DFT results

crystal & symmetry & system & functional & calculated electronic band gap [eV] & experimental value \\
\hline
Sn3SiO8 & P2/m & - & HSE06@PBE & 2.85 & - \\
InGaAl₄N₆ & P3m1, No. 156 & at 2.5 GPa & DFT-PBEsol & 1.44 & - \\
hexagonal diamond Si & P63/mmc & +1% biaxial strain in the (10-10) plane & DFT-PBEsol & 0.18 & unstrained Si (4-layer polytype, P63/mmc): band gap 1.2 eV (optical transmission) \\
GeSi₅N₈ & Pm, No. 6 & - & GLLB-SC & 6.08 & - \\